DFT results

DFT (r2SCAN) gives MgSr3O [Pm-3m] a mean atomic volume of 30 Å3/atom.

r²SCANh predicts that Bi4La2O9 [C2] has a mean atomic volume of 17 Å3/atom.

DFT (r2SCAN) gives Sr4Ga3Ge [Pmm2] a mean atomic volume of 31 Å3/atom.

DFT (r2SCAN) predicts that GaPtCa [Pnma] has a mean atomic volume of 20 Å3/atom. In experiments on it, the volume is 20.14 Å³/atom (diffraction).

DFT (r2SCAN) predicts that Mn4BaRbAs4 [P4/mmm] has a mean atomic volume of 24 Å3/atom.

DFT (r2SCAN) predicts that Ta3Zr5Ba3LiO21 [Cmc21] has a mean atomic volume of 14 Å3/atom.

DFT (r2SCAN) predicts that iron(III) niobate [C2/m] has a mean atomic volume of 13 Å3/atom. Experimentally, FeNbO4 (C2/m) has a volume of 12.11 Å³/atom (diffraction).

HSE06+D3 gives BaCu2Se2 [Pnma] a mean atomic volume of 21 Å3/atom. As measured, BaCu2Se2 (Pnma) has a volume of 21.75 Å³/atom (diffraction).